First-principles data

| Crystal | Space group | Case | Theory | Volume [Å³/atom] | observed |
|---|---|---|---|---|---|
| rock-salt NaBr | Fm3̄m | uniaxially strained by +2% along [001] | MACE-MPA-0 (machine-learned potential) | 28 | unstrained NaBr (Fm-3m): volume = 26.65 Å³/atom (305 K, diffraction) |
| cubic SrF2 | Fm-3m | - | PBE | 17 | volume = 16.26 Å³/atom (diffraction) |
| marcasite-type FeP2 | Pnnm | - | PBEsol | 12 | - |
| Hf₂AlNbN₄ | I4̄m2 | - | SevenNet-l3i5 (machine-learned potential) | 11 | - |
| ordered Ga₀.₅Al₀.₅N | R3m | uniaxially strained by -0.5% along [11̄00] | PBE | 11 | - |
| C16 Zr₂Fe | - | - | PET-OMAD-S (machine-learned potential) | 18 | volume = 19.01 Å³/atom (diffraction) |
| AlB2-type ZrB₂ | P6/mmm | at 10 gigapascals | r²SCAN | 10 | ZrB2 (P6/mmm) at ambient pressure: volume = 10.18 Å³/atom (diffraction) |
| NaMgAs | P4/nmm | - | revTPSS | 23 | volume = 23.26 Å³/atom (diffraction) |
| Ti₂IrAl | P4/mmm | - | r²SCAN | 15 | - |
| MgLi₂In | Fm3̄m | - | LDA | 17 | - |
| Ca₂ZnN₂ | I4/mmm | - | PET-OMat-S (machine-learned potential) | 16 | volume = 16.26 Å³/atom (diffraction) |
| Li₂PdGa | F4̄3m | - | PBEsol | 14 | - |